Computed values

DFT-HSE06 predicts that SrMgCu10 (Pmmm) has a mean density of states in a window of roughly ±0.4 eV centred on EF of 0.268 states/eV per atom. MACE-MPA-0 (machine-learned potential) predicts that VMnRuZn (#216) (remark: without LO-TO splitting) has a highest optical phonon frequency at Γ of 222 cm^-1. HISS gives a BaAu4As2(100) slab (#12) (film thickness 4.0 Å) a mean density of states in a window of roughly ±0.2 eV centred on EF of 0.288 states/eV per atom. DFT-HSE06 predicts that SrGeOSe2 (#19) has a theoretical direct band gap of 3.498 eV. Measurements on it find a band gap of 3.16 eV (UV-vis diffuse reflectance). PET-OMat-S (machine-learned potential) gives Y4SiPSe2 (P2/m) a polycrystalline shear modulus in the Voigt-Reuss-Hill approximation of 46.42 GPa, a Hill Young's modulus EH of 114.6 GPa, a Poisson's ratio (Voigt–Reuss–Hill average) of 0.235, a polycrystalline P-wave velocity of 5.214 km/s, a polycrystalline shear wave velocity of 3.069 km/s and an elastic Debye temperature θD of 350.5 K. DFT-PBEsol gives the Mg_Cu defect (site 1 of 2) in tetragonal Cu3AsS4 (site fraction 1/15) a mean density of states in a window of roughly ±0.4 eV centred on EF of 0.275 states/eV per atom. DFT-PBEsol predicts that Sc2Cr2CSi2 (#12) has a minimum nearest-neighbour distance of 1.860 angstrom. HISS gives the neutral V_N defect (site 4 of 5) in Hf8CN7 (#10) (supercell of 32 atoms) a mean density of states in a window of roughly ±0.4 eV centred on EF of 0.193 states/eV per atom. r²SCAN+D3(BJ) gives WSTe (#216) a theoretical Eg of 0.00 eV. DFT-r2SCAN gives the La_Sr defect in SrPt3P (#12) (site fraction 1/6) a length of lattice vector a of 8.277 angstrom, a lattice parameter b of 8.274 angstrom and a cell parameter along the c axis of 5.409 angstrom. r²SCAN+SOC predicts that a SrCa4Ag2(100) slab (#11) (film thickness 7.7 Å) has a specific surface energy of 0.59 J/m2. DFT (LDA) gives the (11-20) surface of B5PAs3Sb (R3m) (5.1 Å film) a work function φ of 5.58 eV. DFT-PBEsol gives the Pb_As defect in BaLaNi2As2 (#164) (site fraction 1/8) a mean density of states in a window of roughly ±0.4 eV centred on EF of 0.732 states/eV per atom. MACE-MPA-0 (machine-learned potential) predicts that GaAl2C (#194) has a C44 of 14.60 GPa, a Poisson's ratio (Voigt–Reuss–Hill average) of 0.310, a polycrystalline P-wave velocity of 5.716 km/s, a polycrystalline shear wave velocity of 2.997 km/s and an elastic Debye temperature θD of 417.2 K. DFT-PBEsol predicts that the neutral N_i defect in ZrPd14Bi (#123) (32-atom supercell, referenced to the pure elements) has a formation energy of 1.74 eV. optB88-vdW predicts that a Pt2Au(110) slab (#139) (film thickness 7.9 Å) has a work function φ of 5.86 eV. DFT-HSE06 predicts that a neutral Sc vacancy (site 1 of 2) in Sc3SiSe2 (C2/c) (36-atom cell, from the pure elements) (remark: doubtful: it includes the strain energy of another functional's geometry) has a formation energy of 2.79 eV. DFT-PBEsol predicts that the neutral V_Ga defect in BaAu3Ga2 (#191) (supercell of 36 atoms) has a mean density of states in a window of roughly ±0.4 eV centred on EF of 0.439 states/eV per atom. sX-LDA predicts that the neutral Ag_Pd defect in Mg4RhPd2Ag (#166) (supercell of 32 atoms) has a mean density of states in a window of roughly ±0.4 eV centred on EF of 0.342 states/eV per atom. r²SCAN50 predicts that the Ba_W defect (5-fold site) in α-La2W2O9 (site fraction 1/4) has a theoretical electronic gap between occupied and empty levels of 6.596 eV, a net spin magnetic moment per cell of 4 Bohr magnetons and a largest local magnetic moment (spin contribution) of 0.760 Bohr magnetons. DFT-PBEsol predicts that the Si_Sb defect (site 3 of 3) in In2AsSb (#6) (site fraction 1/6) has a ΔE_sub of 0.97 eV. DFT-PBEsol gives Ba8Mg (#139) a heat of formation of 0.02 eV/atom. DFT-PBEsol predicts that the (11-20) surface of Fe (P6/mmm) (5.7 Å film) (remark: doubtful) has a mean density of states in a window of roughly ±0.2 eV centred on EF of 1.244 states/eV per atom, a near-EF spin polarization of 0.28 % and a largest local magnetic moment (spin contribution) of 2.174 Bohr magnetons. DFT-r2SCAN gives CuAgBiO4 (#2) (remark: doubtful) a heat of formation of -0.74 eV/atom. vdW-DF3-opt1 predicts that La2ZnIn (#123) has a mean density of states in a window of roughly ±0.4 eV centred on EF of 0.911 states/eV per atom. HSEsol predicts that Nb2Pt2Ag5Pd3 (#8) has a mean density of states in a window of roughly ±0.4 eV centred on EF of 0.450 states/eV per atom and a mixing energy relative to NbPtPd4 and NbPtAg4 in the Cmmm structure of -36.76 meV per atom. HSEsol predicts that a sheet of WMoS4 (Pc) (2 layers) has a theoretical Eg of 1.99 eV. Measurements on WMoS4 (alloy, P63/mmc) find a band gap of 2.2 eV (1 layer, 300 K, scanning tunnelling spectroscopy). HISS gives a (100) film of ScGeO (~7 Å thick, indexed on the ordered crystal's axes, outermost Sc replaced by Bi) a theoretical Eg of 0.00 eV. vdW-DF-cx predicts that RuPd3Si4 (#6) has a volume of 14.4 Å^3/atom. DFT-PBEsol predicts that a PrAgSb2(101) slab (#129) (film thickness 4.0 Å) has an average nearest-neighbor distance of 2.896 angstrom, a z_max − z_min of the slab's atomic positions of 3.711 angstrom and a minimum nearest-neighbour distance of 2.758 angstrom. DFT-PBEsol gives a neutral Fe-on-Ta antisite in K3Ta2FeO9 (P-3m1) (30-atom cell) (remark: doubtful: the moment doesn't fit the electron count, so bands are partly filled on this k-mesh) a mean density of states in a window of roughly ±0.4 eV centred on EF of 0.301 states/eV per atom, a near-EF spin polarization of -38.48 %, a net spin magnetic moment per cell of 9.106 Bohr magnetons and a largest local magnetic moment (spin contribution) of 2.034 Bohr magnetons. PBEsol+DMFT gives a NbW(010) slab (#65) (film thickness 4.5 Å) a largest local d moment surviving at long times in the paramagnet of 0.130 Bohr magnetons, a largest instantaneous d-shell magnetic moment of 1.741 Bohr magnetons and a quasi-particle mass in units of the bare band mass of 1.066.